Computed values

Cu₂GaAlO₄ (Pmma) by DD-r²SCANH+SOC → calculated band gap 3.43 eV [observed: CuAl0.5Ga0.5O2 (alloy, R-3m): band gap 2.84 eV (optical absorption)]
Ca₂Pd₂Ru₂Si₃Ge (C2) by GGA-PBEsol → longitudinal speed of sound in a polycrystal 5.899 km/s, transverse speed of sound in a polycrystal 3.381 km/s, elastic Debye temperature 435.9 K
Mg₂CdZnS₄ (Amm2) by GGA-PBEsol → bulk modulus 62 GPa
ZnPSeS₂ (P-1) by HSE06+D3 → highest zone-centre vibration of the computed cell 582.5 cm⁻¹, energy of mixing from ZnPS3 and ZnPSe3 in the R-3 structure 3.406 meV/atom
AgAl₄ (C2/m) by r²SCAN → electron-phonon coupling constant λ 0.434, electrons' mean free path at 300 K 14.61 nm
ZrWCoSi₂ (I-4m2), under biaxial strain of -1.5% in the (110) plane by HSE06 (remark: without LO-TO splitting) → top optical phonon 543 cm⁻¹
Li₂HfO₃ (Cmmm) by GGA-PBEsol (remark: doubtful: two programs disagree under PBEsol) → energy of formation -2.83 eV per atom [observed: Li2HfO3 (monoclinic, C2/c): formation enthalpy -1774 kJ/mol (298 K)]
CsHgBiBr₃Cl₃ (P1) by AM05 → mean electron mass 1.13 electron masses